Simulation summary

marcasite-type chromium diantimonide
functional: revPBE
ΔE_f: 0.04 eV per atom

cubic barium metastannate
functional: revPBE
ΔE_f: -1.99 eV per atom

B1 silver monobromide
functional: r²SCAN
ΔE_f: -0.46 eV per atom
experiment: formation enthalpy = -100.37 kJ/mol (298 K)

α-ZrSi in Pnma
functional: rev-vdW-DF2
ΔE_f: -0.95 eV per atom
experiment: formation enthalpy = -37 kcal/mol (FeB type, 298 K)

Heusler Ni2TiGa
functional: rev-vdW-DF2
ΔE_f: -0.55 eV per atom
experiment: formation enthalpy = -170 kJ/mol, or -0.4405 eV/atom (298 K, direct reaction calorimetry)

BaSO4 in Pnma
functional: revTPSS
cell volume per atom: 14.6 Å^3/atom
experiment: volume = 14.45 Å³/atom (diffraction)

osmium sesquisilicide (Os2Si3) in Pbcn
functional: r2SCAN, corrected for spin-orbit coupling
computed minimum vertical gap between the valence and conduction bands: 0.86 eV
experiment: band gap = 2.3 eV (orthorhombic)

hexagonal cadmium(II) sulfide
functional: HSEsol
computed band gap E_g: 2.12 eV
experiment: band gap = 2.41 eV (wurtzite, direct)

cubic perovskite potassium zinc trifluoride
functional: BLYP
computed minimum vertical gap between the valence and conduction bands: 5.07 eV

rock-salt hafnium(III) nitride
functional: OFR2
bulk modulus K: 291 GPa
experiment: bulk modulus = 306 GPa (rock salt, from single-crystal elastic constants)

Fe3Al2Si3O12 in Ia-3d
functional: r2SCAN+rVV10
site-resolved spin magnetic moment of Fe: 3.53 μB

monoclinic chromous sulfide
functional: r²SCAN
ΔE_f: -0.89 eV per atom
experiment: formation enthalpy = -155.6 kJ/mol (monoclinic, 298 K)

yttrium tritelluride (YTe3) in Cmcm
functional: B3LYP
remark: it relaxed far from the starting structure
ΔE_f: -0.99 eV per atom

monoclinic WO3 in P21/c
functional: PET-MAD (a learned potential that was trained on r2SCAN), at its own relaxed structure and not DFT's
cell volume per atom: 13.5 Å^3/atom
experiment: volume = 13.24 Å³/atom (diffraction)

lacunar spinel GaNb4S8
functional: OFR2
cell volume per atom: 19.1 Å^3/atom
experiment: volume = 19.15 Å³/atom (50 K, diffraction)

bowieite (dirhodium trisulfide)
functional: revTPSS
computed minimum vertical gap between the valence and conduction bands: 0.40 eV
experiment: band gap = 0.8 eV (orthorhombic, thermal gap)

hausmannite (trimanganese tetroxide)
functional: optB88-vdW
elastic constant C33: 146 GPa
elastic constant C44: 43.7 GPa
elastic constant C66: 25.7 GPa

dithallium dicadmium sulfate (Tl2Cd2(SO4)3) in P213
functional: vdW-DF-cx
cell volume per atom: 14.4 Å^3/atom
experiment: volume = 14.69 Å³/atom (diffraction)

Pd(IO3)2 in Pbca
functional: B3LYP
ΔE_f: -0.21 eV per atom

titanium aluminium carbide 312 MAX phase
functional: HSEsol
bulk modulus K: 184 GPa
experiment: bulk modulus = 165 GPa (295 K)

YAG (yttrium aluminium garnet) in Ia-3d
functional: r2SCAN0
remark: without LO-TO splitting
highest phonon wavenumber at q = 0 (without LO–TO splitting): 892 cm-1
experiment: highest zone-centre phonon = 857 cm⁻¹ (garnet, powder, 300 K, Raman spectroscopy)

ilmenite-type nickel titanium oxide
functional: MS2
computed minimum vertical gap between the valence and conduction bands: 2.43 eV

BaSn2S5 in Pccn
functional: r2SCAN, corrected for spin-orbit coupling
computed band gap E_g: 2.01 eV
experiment: BaSn2S5 (orthorhombic): band gap = 2.35 eV (single crystal, approximate value)

NaCl-type lithium bromide
functional: PET-MAD, harmonic, on a structure that the potential relaxed and DFT didn't
remark: without LO-TO splitting
highest phonon wavenumber at q = 0 (without LO–TO splitting): 158 cm-1
experiment: LiBr (Fm-3m): highest zone-centre phonon = 170 cm⁻¹ (film, far-infrared transmission)